{"formula": "potassium rubidium gold oxide (KRbAu2O4)", "sg": "#38", "case": "-3% (001) biaxial strain, out-of-plane dimension fixed", "xc": "GGA-PBEsol", "min. Rb–1NN distance [angstrom]": 2.676, "maximum distance from Rb to its first-shell neighbors [angstrom]": 2.827}
{"formula": "plumbous chloride", "sg": "#186", "xc": "rVV10", "calculated density [g/cm3]": 5.328, "mean distance to the closest neighbouring atom [angstrom]": 2.968, "unit-cell parameter a [angstrom]": 4.792, "c [angstrom]": 8.717, "average Cl-site bond length (3 nearest neighbors) [angstrom]": 2.998, "lab value": "PbCl2 (Pnma): density 5.85 g/cm³ (specific gravity)"}
{"formula": "scandium gallium aluminum selenide (ScGa2AlSe6)", "sg": "#146", "xc": "DFT-LDA", "hole effective mass (harmonic mean over directions) [m₀]": 0.789, "arithmetic mean of the Voigt and Reuss shear moduli [GPa]": 26.84, "VRH Young's modulus [GPa]": 72.29, "elastic constant C11 [GPa]": 122.5, "elastic constant C12 [GPa]": 65.83}
{"formula": "L12 ScGa3", "xc": "GGA-PBE", "near-Fermi-level density of states (DOS, window half-width ≈ 0.2 eV) [states/eV per atom]": 0.438, "arithmetic mean of the Voigt and Reuss shear moduli [GPa]": 36.82, "VRH Young's modulus [GPa]": 94.61, "elastic constant C11 [GPa]": 127.1, "elastic constant C12 [GPa]": 46.38, "elastic constant C44 [GPa]": 34.63}
{"formula": "vanadium palladium arsenide (V4PdAs)", "sg": "#124", "xc": "GGA-PBE", "net magnetic moment μ [Bohr magnetons per atom]": 0.0}
{"formula": "SiAl6", "sg": "#12", "xc": "GGA-PBEsol", "ΔE_f [eV/atom]": 0.0}
{"formula": "cadmium zinc oxide (Cd3ZnO4)", "sg": "#44", "xc": "MACE-MPA-0 (machine-learned potential)", "ΔE_f [eV/atom]": -1.2}
{"formula": "palladium nickel silicide (PdNi3Si4)", "sg": "#6", "case": "+2.25% (100) biaxial strain, out-of-plane dimension fixed", "xc": "GGA-PBE", "mean distance to the closest neighbouring atom [angstrom]": 2.349, "min. Si–1NN distance [angstrom]": 2.283, "maximum distance from Si to its first-shell neighbors [angstrom]": 2.816}
{"formula": "wurtzite indium monoarsenide", "case": "pressurized to 3 GPa", "xc": "MACE-MPA-0 (machine-learned potential)", "atomic volume [A^3/atom]": 28, "lab value": "InAs (F-43m) at ambient pressure: volume 27.79 Å³/atom (diffraction)"}
{"formula": "BaSrTi2O6", "sg": "Fm-3m", "case": "+0.75% uniaxial strain along [111]", "xc": "rigid-ion Morse (force field)", "atomic volume [A^3/atom]": 13}
{"formula": "magnesium zinc oxide (Mg2ZnO3)", "sg": "#139", "case": "uniaxial strain ∥ [100]: -1.6%", "xc": "SevenNet-0 (machine-learned potential)", "lowest ω_opt(Γ) (< 0 if imaginary) [cm^-1]": 152.2}
{"formula": "double perovskite Ca2TiSiO6", "case": "biaxially strained by +1.5% in the (001) plane", "xc": "r2SCAN+D3(BJ)", "remark": "doubtful", "hole effective mass (harmonic mean over directions) [m₀]": 1.069}
{"formula": "Ca2SnSe6O", "case": "atomically thin sheet", "xc": "PBEsol+D3(BJ)", "remark": "doubtful", "electron affinity (EA) [eV]": 4.5}
{"formula": "lanthanum scandium aluminum oxide (La2ScAlO6)", "sg": "#123", "case": "pressurized to 4 GPa", "xc": "GGA-PBEsol", "computed E_g [eV]": 2.7}
{"formula": "platinum palladium telluride (PtPdTe4)", "sg": "#10", "case": "biaxially strained by +1% in the (001) plane", "xc": "PET-MAD-S 1.6 (machine-learned potential)", "atomic volume [A^3/atom]": 26}
{"formula": "SnSi5C6", "sg": "#157", "xc": "PET-OMat-S (machine-learned potential)", "ΔE_f [eV/atom]": -0.1}